Calculated properties

Task: estimate the r2SCAN+rVV10+SOC result for Na2BiInTe4 in P2/m.
Answer: volume per atom 31.1 Å³ per atom

Q: What does PET-OMat-S (machine-learned potential) give for D022 TaAl3 in I4/mmm (-1.5% biaxial strain in the (100) plane)?
A: The volume per atom is 15.7 Å³ per atom.
As measured, unstrained TaAl3 (I4/mmm) has a volume of 15.75 Å³/atom (293 K, diffraction).

Q: What does PBEsol give for BaZnCO3F2 in P63/m?
A: The volume per atom is 12.3 Å³ per atom.
Experimentally, it has a volume of 12.56 Å³/atom (diffraction).

Q: What does r2SCAN+rVV10 give for SnCdS2 in P4/mmm?
A: The volume per atom is 22.0 Å³ per atom.

Q: What does HSE06 give for chalcopyrite ZnSiSb2 ((100) biaxial strain, ε = -0.5%)?
A: The volume per atom is 27.4 Å³ per atom.

Q: What does PBEsol give for La2Rh4CuNiB2 in I4/mmm?
A: The volume per atom is 14.8 Å³ per atom.

Task: estimate the MACE-MPA-0+D3(BJ) (machine-learned potential) result for Ca3LaY3O9 in R3.
Answer: volume per atom 15.6 Å³ per atom

Q: What does PBEsol give for WGe5C6 in C222 (at p = 3 GPa)?
A: The volume per atom is 12.1 Å³ per atom.

Q: What does GFN1-xTB (tight binding) give for AlB3P2As2 in P3m1 (+2% biaxial strain in the (0001) plane)?
A: The volume per atom is 15.0 Å³ per atom.

Q: What does PET-MAD-S 1.6 (machine-learned potential) give for Si3Ge2Sn in I-4m2 (at p = 3 GPa)?
A: The volume per atom is 22.3 Å³ per atom.

Task: estimate the PET-OMat-S (machine-learned potential) result for Al2Ni3In in R-3m.
Answer: volume per atom 14.4 Å³ per atom

Q: What does r2SCAN+rVV10 give for Rh2Co4AlGa5 in I4/mmm?
A: The volume per atom is 12.1 Å³ per atom.

Task: estimate the PBEsol result for Li3ReO4 in I-42m (at p = 5 GPa).
Answer: volume per atom 10.0 Å³ per atom

Q: What does HSE06 give for Cu2InAlTe2Se2 in P1?
A: The volume per atom is 26.1 Å³ per atom.

Q: What does HSE06 give for kotulskite (PdTe) in P63/mmc (+1% biaxial strain in the (0001) plane)?
A: The volume per atom is 21.6 Å³ per atom.
Measurements on unstrained PdTe (P63/mmc) find a volume of 21.17 Å³/atom (diffraction).

Task: estimate the MS2 result for NaCaCdP in F-43m.
Answer: volume per atom 23.0 Å³ per atom